DFT results

calcium-ferrite-type Ga2CaO4 | GGA-PBEsol | volume: 10.3 Å³ per atom; vs experiment: Ga2CaO4 (P21/c): volume = 13.29 Å³/atom (diffraction)
VSb3Te8 (R-3m) | vdW-DF2 | volume: 36.5 Å³ per atom
LiNaK4B2P4 (#8), P = 2 GPa | LDA | volume: 22.3 Å³ per atom
MoMn3B4 (Pm) | PET-OMat-S (machine-learned potential) | volume: 9.0 Å³ per atom
Ni2HfSi2 (#139) | vdW-DF2 | volume: 14.4 Å³ per atom
HgO (#139) | LDA | volume: 13.7 Å³ per atom; vs experiment: HgO (Imm2): volume = 16.13 Å³/atom (diffraction)
hexagonal InNi3, -2.4% axial strain in the [0001] direction | PET-OMat-S (machine-learned potential) | volume: 12.9 Å³ per atom
MnB4 (Pnnm), +3% biaxial strain in the (100) plane | PET-OMat-S (machine-learned potential) | volume: 7.5 Å³ per atom; vs experiment: unstrained MnB4 (C2/m): volume = 7.33 Å³/atom (diffraction)